We ran SG4 on B2AsN (space group P-4m2) (at a pressure of 4 GPa) (remark: without LO-TO splitting) and found that its top zone-centre optical mode is 845 1/cm.
We ran MACE-MPA-0 (machine-learned potential) on Zr4B2TeSe (space group P-6m2) and found that its enthalpy of formation is -1.0 eV per atom.
We ran MGGAC on PtZnC4N4 (space group P42/mcm) and found that its theoretical band gap is 4.7 eV.
When InGa4N3As2 (space group R3m) is calculated with r²SCAN, the wavenumber of the lowest-lying optical phonon at the Brillouin zone centre (negative if imaginary) is 41.63 1/cm.
When TiNiGe (space group Pnma) is calculated with r²SCAN (remark: without LO-TO splitting), the top zone-centre optical mode is 314 1/cm.
We ran HSE06 on AlGaSe5 (space group I-4) (remark: doubtful) and found that its direction-averaged hole mass m_h (harmonic mean) is 0.638 m0.
We ran PBEsol on CaCuGe (space group P-6m2) and found that its volume is 19 A^3/atom. In experiments on CaCuGe (Pna21), the volume is 19.46 Å³/atom (diffraction).
We ran HSE06 on HfNbC (space group Fmmm) (remark: without LO-TO splitting) and found that its top zone-centre optical mode is 522 1/cm.
When YMnIrGe2 (space group F222) is calculated with PBEsol, the net magnetic moment μ is 0.6 μ_B/atom.
When Ti3Cu (space group Pm-3n) is calculated with PET-OMAD-S (machine-learned potential), the bulk modulus B is 113 GPa.
When Ge7S2Se2Te3 (space group R-3m) is calculated with LDA (remark: doubtful: the gap is so narrow that the bands may be inverted), the CBM effective mass is 0.09 m0.
When PdNiSn4 (space group R-3m) is calculated with r²SCAN, the calculated density is 8.276 g/cm³, the avg. NN distance r_NN is 2.712 Å, the a is 4.498 Å, the cell parameter along the c axis is 21.98 Å and the ⟨d_NN⟩ (Pd site, 8-fold coordination) is 2.788 Å.